{"compound": "TbPtBi", "space_group": "F-43m", "method": "r2SCAN", "formation enthalpy [eV per atom]": -1.19}
{"compound": "Ta2B", "space_group": "I4/mcm", "system": "+4.5% biaxial strain in the (001) plane", "method": "LDA", "density of states within about 0.2 eV of the Fermi energy [states/eV per atom]": 0.523, "elastic strain energy [meV/atom]": 80.39, "mean biaxial stress (tension positive) [GPa]": 20.68}
{"compound": "α-cristobalite GeO2", "space_group": "P41212", "method": "PBEsol", "remark": "without LO-TO splitting", "highest phonon wavenumber at q = 0 (without LO–TO splitting) [1/cm]": 908, "measured": "GeO2 (rutile, P42/mnm): highest zone-centre phonon = 870 cm⁻¹ (B2g Raman)"}
{"compound": "Au5Zn3", "space_group": "P4/mmm", "system": "+1.5% biaxial strain in the (001) plane, other dimensions held", "method": "LDA", "density of states within about 0.2 eV of the Fermi energy [states/eV per atom]": 0.236}
{"compound": "TiMnIrNi", "space_group": "P42/mmc", "method": "r²SCAN+rVV10", "cell volume per atom [Å^3/atom]": 13.4}
{"compound": "Pu3Ga", "space_group": "P4mm", "method": "rMS-RPBEl", "remark": "doubtful: it includes the strain energy of another functional's geometry", "formation enthalpy [eV per atom]": -0.50, "measured": "Pu3Ga (Pm-3m): formation enthalpy = -158.2 kJ/mol, or -0.4098 eV/atom (solution calorimetry)"}
{"compound": "HgF", "space_group": "P63mc", "method": "HSE12", "remark": "doubtful: it includes the strain energy of another functional's geometry", "energy relative to the I4/mmm phase [meV/atom]": 414.9}
{"compound": "HgTa2O6", "space_group": "P42/mnm", "system": "-1.5% biaxial strain in the (001) plane", "method": "SevenNet-l3i5 (machine-learned potential)", "elastic strain energy [meV/atom]": 4.194, "mean biaxial stress (tension positive) [GPa]": -3.400}
{"compound": "KTlO", "space_group": "C2/m", "system": "-1.2% uniaxial strain along [010]", "method": "evGW@r²SCAN", "theoretical direct band gap [eV]": 3.098}
{"compound": "V7Cu", "space_group": "I4/mmm", "method": "PET-OMat-S (machine-learned potential)", "Voigt–Reuss–Hill shear modulus [GPa]": 32.51, "VRH Young's modulus [GPa]": 91.59, "elastic stiffness c11 [GPa]": 221.8, "elastic stiffness c12 [GPa]": 150.2, "elastic stiffness c13 [GPa]": 135.1, "elastic stiffness c33 [GPa]": 220.5}
{"compound": "stannite-type Cu2ZnSiTe4", "system": "+3% uniaxial strain along [110], other dimensions held", "method": "HSE06", "theoretical direct band gap [eV]": 0.972, "measured": "unstrained Cu2ZnSiTe4 (tetragonal, I-42m): band gap = 1.47 eV"}
{"compound": "Mg3Cd2ZnTe6", "space_group": "P-4m2", "system": "+1.5% uniaxial strain along [001]", "method": "PET-OMAD-S (machine-learned potential)", "cell volume per atom [Å^3/atom]": 32.8}